DFT results

Formula & Symmetry & Case & Functional & Remark & Result & measured \\
\hline
Co₂Pt₂CuNi & Pmn2₁, No. 31 & superlattice period 2 + 2 & PBEsol & - & formation energy per atom -0.05 eV/atom & - \\
A15 Nb3Al & Pm-3n & - & PBEsol & - & density of states within about 0.4 eV of the Fermi energy 1.282 states/eV per atom & - \\
NiSO & - & freestanding sheet & rev-vdW-DF2 & - & theoretical direct gap E_g,dir 0.878 eV & - \\
TaS₂ (tantalum(IV) sulfide) & - & freestanding sheet & SevenNet-l3i5 (machine-learned potential) & doubtful: it includes the strain energy of another functional's geometry & formation energy per atom -1.05 eV/atom & - \\
ScAlB₂N₄ & P3m1, No. 156 & superlattice period 3 + 3 & PBE & - & directionally averaged hole effective mass (harmonic mean) 1.038 m_0 & - \\
CoTe₂ (cobalt ditelluride) & - & freestanding sheet, bilayer, 180° twist, Te on top of Co & PBEsol & - & density of states within about 0.2 eV of the Fermi energy 0.675 states/eV per atom & - \\
CsLuScCAs & P4mm, No. 99 & superlattice period 2 + 2 & PBEsol & - & directionally averaged hole effective mass (harmonic mean) 0.730 m_0 & - \\
Ba₂SnPbAs₂I₂ & Pmm2, No. 25 & superlattice period 2 + 2 & PBE & - & volume per atom 51.1 A^3/atom & - \\
ZrSnGeSiO₈ & Pm, No. 6 & superlattice period 2 + 2 & HSE06@PBE & - & theoretical energy gap 3.80 eV & - \\
W₄GeSi₇ & Imm2, No. 44 & - & MS2 & doubtful: it includes the strain energy of another functional's geometry & formation energy per atom -0.17 eV/atom & - \\
GaS (gallium(II) sulfide) & - & freestanding sheet, two monolayers in the same orientation, sulfur above gallium & r²SCAN+D3(BJ) & - & theoretical direct gap E_g,dir 2.638 eV & - \\
LuIr₃B₂ & P6/mmm, No. 191 & - & PET-OMat-S (machine-learned potential) & - & volume per atom 13.4 A^3/atom & - \\
MnCoSi & P6₃/mmc, No. 194 & - & PBEsol & - & density of states within about 0.4 eV of the Fermi energy 0.802 states/eV per atom; near-E_F spin polarization -18.27 %; largest local magnetic moment (spin contribution) 2.122 Bohr magnetons & MnCoSi (TiNiSi type, Pnma): ordered moment = 3 μB (for Mn, approximate) \\
Cs₂Pb₂Br₃Cl₃ & R3̄m, No. 166 & superlattice period 1 + 1 & PBE+D3(BJ) & - & directionally averaged hole effective mass (harmonic mean) 0.164 m_0 & - \\
BiSbSTe₂ & - & freestanding sheet, parallel bilayer, Te-on-Te stacking & optB88-vdW & - & theoretical energy gap 0.73 eV & - \\
GaP (gallium(III) phosphide) & - & - & PBEsol & - & volume per atom 20.1 A^3/atom & volume = 20.24 Å³/atom (diffraction) \\